When a Pd$_{\mathrm{Pt}}$ center (site 2 of 3) in rhombohedral Pt$_{5}$Cu$_{3}$ in R$\bar{3}$m, No. 166 (20% Pd-doped) is calculated with r2SCAN meta-GGA, the unit cell dimension a is 5.439 Å, the c-axis lattice parameter is 13.12 Å, the average distance from the dopant site to its 12 nearest neighbors is 2.706 Å and the relative change in volume per atom is -0.434 %.
When orthorhombic LaFe$_{2}$PN in Cmcm, No. 63 is calculated with r2SCAN meta-GGA, the unit cell dimension a is 3.771 Å, the unit-cell edge length b is 10.56 Å, the c-axis lattice parameter is 6.724 Å, the D$_{calc}$ is 7.333 g/cm³, the nearest-neighbor distance averaged over all atoms is 2.059 Å and the shortest interatomic distance is 1.789 Å.
When a N$_{\mathrm{P}}$ center in tetragonal Y$_{2}$VPO$_{8}$ in I$\bar{4}$m2, No. 119 (sublattice concentration 1/4) is calculated with r2SCAN meta-GGA, the unit cell dimension a is 7.029 Å, the c-axis lattice parameter is 6.104 Å, the average distance from the dopant site to its 4 nearest neighbors is 1.388 Å and the relative change in volume per atom is -0.815 %.
When S substituting for O (next to 4 Al) in MgAl2O4 in Cmcm (2.5% S) is calculated with HSE06 hybrid DFT, the unit cell dimension a is 2.807 Å, the unit-cell edge length b is 9.276 Å, the c-axis lattice parameter is 9.382 Å, the average distance from the dopant site to its 4 nearest neighbors is 2.200 Å and the relative change in volume per atom is 2.786 %.
When a B$_{\mathrm{C}}$ center in hexagonal TiCr$_{2}$AlC$_{2}$ in P6$_{3}$/mmc, No. 194 (sublattice concentration 1/16) is calculated with r2SCAN meta-GGA, the unit cell dimension a is 2.967 Å, the c-axis lattice parameter is 17.79 Å, the average distance from the dopant site to its 6 nearest neighbors is 2.122 Å and the relative change in volume per atom is 0.224 %.
When rhombohedral Fr$_{3}$K$_{2}$AgSb$_{2}$ in R$\bar{3}$m, No. 166 is calculated with r2SCAN meta-GGA, the unit cell dimension a is 6.350 Å and the c-axis lattice parameter is 29.78 Å.
When a Cl$_{\mathrm{Se}}$ center (site 2 of 3) in orthorhombic Cd$_{2}$SeTe in Pmm2, No. 25 (sublattice concentration 1/6) is calculated with r2SCAN meta-GGA, the unit cell dimension a is 4.547 Å, the unit-cell edge length b is 4.521 Å, the c-axis lattice parameter is 18.92 Å, the average distance from the dopant site to its 4 nearest neighbors is 2.807 Å and the relative change in volume per atom is 1.504 %.
We ran r2SCAN meta-GGA on rhombohedral Ca$_{2}$RhAl$_{3}$ in R$\bar{3}$m, No. 166 and found that its unit cell dimension a is 5.509 Å and its c-axis lattice parameter is 13.41 Å.
When hexagonal FeB$_{2}$ in P6$_{3}$/mmc, No. 194 is calculated with DFT (PBEsol), the unit cell dimension a is 2.787 Å, the c-axis lattice parameter is 6.703 Å, the D$_{calc}$ is 5.704 g/cm³, the nearest-neighbor distance averaged over all atoms is 1.877 Å and the shortest interatomic distance is 1.784 Å.
We ran r2SCAN meta-GGA on a Ru$_{\mathrm{Co}}$ center in monoclinic CoPd$_{7}$ in C2/m, No. 12 (sublattice concentration 1/4) and found that its unit cell dimension a is 5.497 Å, its unit-cell edge length b is 5.495 Å, its c-axis lattice parameter is 8.256 Å, its average distance from the dopant site to its 12 nearest neighbors is 2.735 Å and its relative change in volume per atom is 0.614 %.
We ran HSE06 hybrid DFT on Rb5Au3O2 in Pbam and found that its unit cell dimension a is 7.457 Å, its unit-cell edge length b is 14.45 Å, its c-axis lattice parameter is 5.748 Å, its D$_{calc}$ is 5.630 g/cm³, its nearest-neighbor distance averaged over all atoms is 2.742 Å and its shortest interatomic distance is 2.012 Å. When Rb5Au3O2 (Pbam) is measured, a = 7.364, b = 14.308, c = 5.679 Å (diffraction, on the paper's own axes).
We ran r2SCAN meta-GGA on a W$_{\mathrm{Zr}}$ center (site 1 of 2) in monoclinic Hf$_{2}$Zr$_{2}$NbN$_{5}$ in C2, No. 5 (sublattice concentration 1/6) and found that its unit cell dimension a is 5.518 Å, its unit-cell edge length b is 16.03 Å, its c-axis lattice parameter is 3.189 Å, its average distance from the dopant site to its 6 nearest neighbors is 2.252 Å and its relative change in volume per atom is -1.069 %.